Crystal; Space group; System; Functional; Remark; Result; experiment
HgZn2S2Se; R3m; -; PBEsol; -; atomic volume 22.2 Å³ per atom; -
RhAuCu4; Pmmm; +3% biaxial strain in the (001) plane; optPBE-vdW; -; average DOS within approximately ±0.2 eV of the Fermi level 0.720 states/eV per atom; -
AgInS2; P-4m2; -; optPBE-vdW; -; computed band gap 0.26 eV; AgInS2 (phase not stated): band gap 1.9 eV (300 K, thermal gap)
W3MoS8; Imm2; at 2 GPa; r2SCAN+D3(BJ); -; "unit-cell parameter a 3.153 Å; b lattice parameter 24.12 Å; lattice parameter c 5.462 Å; calculated density 7.227 g/cm³; mean nearest-neighbour distance 2.396 Å; smallest first-neighbour distance of tungsten 2.391 Å"; -
Yb3Ag2HgGe3; Amm2; -; HSE12s; -; computed band gap 0.00 eV; -
Sc2CrAuC; Cmmm; spins up-up-down; mBEEF; -; "average DOS within approximately ±0.4 eV of the Fermi level 0.483 states/eV per atom; spin polarization near the Fermi level -0.51 %; largest atomic spin magnetic moment 2.793 μB"; -
C6H6; Pbca; +1.5% biaxial strain in the (010) plane; r2SCAN+D3(BJ); -; "unit-cell parameter a 6.699 Å; b lattice parameter 7.201 Å; lattice parameter c 9.365 Å; calculated density 1.149 g/cm³; mean nearest-neighbour distance 1.083 Å; smallest first-neighbour distance of hydrogen 1.082 Å"; C6H6 (Pbca): a = 6.914, b = 7.476, c = 9.563 Å (150 K, X-ray diffraction, on the paper's own axes)
L10 VRh; -; +2% uniaxial strain along [100], other dimensions held; HISS; -; "average DOS within approximately ±0.2 eV of the Fermi level 0.761 states/eV per atom; average band velocity magnitude at E_F 6.108 10⁵ m/s; total energy per atom referenced to zero strain 7.377 meV atom⁻¹; uniaxial tensile stress (negative in compression) 8.273 GPa"; -
CaFeNiSi2; I-4m2; -; vdW-DF2; -; average DOS within approximately ±0.4 eV of the Fermi level 0.575 states/eV per atom; -
TaCu2; I4/mmm; -; HSEsol; -; K_0 174 GPa; -
LiAg2InCl6; R3; -; PET-MAD-S 1.6 (machine-learned potential); -; K_0 31 GPa; -
SnGe8Si3; P3m1; -; PET-MAD-S 1.6 (machine-learned potential); without LO-TO splitting; top zone-centre optical mode 392 1/cm; -
Ni3Si; Fm-3m; -; r²SCAN; -; "average DOS within approximately ±0.2 eV of the Fermi level 0.639 states/eV per atom; average band velocity magnitude at E_F 4.730 10⁵ m/s"; -
SbSe2; C2/m; -; rVV10; -; atomic volume 28.6 Å³ per atom; -
Mg4NiO5; C2/m; spins parallel; DD-RSH-CAM; -; computed band gap 7.23 eV; -
Mo2RhAl; P4/mmm; on the lattice of Mo2RhCo; MACE-MPA-0 (machine-learned potential); -; "elastic stiffness c44 191.1 GPa; polycrystalline Poisson's ratio ν (Hill average) 0.338; polycrystalline longitudinal sound velocity 7.038 km s⁻¹; transverse sound velocity v_t of the polycrystalline aggregate 3.480 km s⁻¹; Debye temperature from elastic wave velocities 483.8 K"; -